{"formula": "monoclinic ZrSnSe2Te2", "sg": "C2/m", "xc": "r²SCAN+D3(BJ)", "remark": "doubtful: it relaxed to a cell whose proportions differ from the given one's by over 8%", "density of states within about 0.2 eV of the Fermi level [states/eV per atom]": 0.377, "shear modulus (Hill average) [GPa]": 10.37, "Young's modulus (Hill average) [GPa]": 26.86, "Poisson's ratio (Hill average)": 0.295}
{"formula": "tetragonal VTi8", "sg": "I4/mmm", "xc": "r²SCAN", "density of states within about 0.2 eV of the Fermi level [states/eV per atom]": 1.942}
{"formula": "hexagonal ordered Cs2.5K0.5P", "sg": "P-6m2", "xc": "SevenNet-0 (machine-learned potential)", "shear modulus (Hill average) [GPa]": 3.52, "Young's modulus (Hill average) [GPa]": 9.69, "elastic constant C11 [GPa]": 16.31, "elastic constant C12 [GPa]": 13.10, "elastic constant C13 [GPa]": 9.21, "elastic constant C33 [GPa]": 20.78}
{"formula": "hexagonal PdCaO3", "sg": "P63/mmc", "xc": "SevenNet-0 (machine-learned potential)", "formation energy [eV per atom]": -1.24}
{"formula": "hexagonal Pt3Cr", "sg": "P63/mmc", "case": "spins parallel", "measured": "Cr0.25Pt0.75 (Pm-3m): saturation moment per atom 0.63 μB (spontaneous magnetization)", "xc": "PBEsol", "net magnetic moment [μB per atom]": 0.59}
{"formula": "rhombohedral Ni2Ir2Ru3", "sg": "R-3m", "case": "+2% biaxial strain in the (10-10) plane", "xc": "r²SCAN", "strain normal to the (10-10) plane [%]": -1.228}
{"formula": "monoclinic NiPd3Mn2", "sg": "C2/m", "xc": "r²SCAN", "shortest distance from Mn to its first shell of neighbours [Å]": 2.632, "longest distance from Mn to its first shell of neighbours [Å]": 3.001}
{"formula": "Pd2Ge", "sg": "I4/mmm", "xc": "PBEsol", "density of states within about 0.2 eV of the Fermi level [states/eV per atom]": 0.303, "mean Fermi velocity [10⁵ m/s]": 8.972, "shear modulus (Hill average) [GPa]": 37.87, "Young's modulus (Hill average) [GPa]": 105.4, "energy relative to the P-62m structure [meV/atom]": 112.8, "Poisson's ratio (Hill average)": 0.391}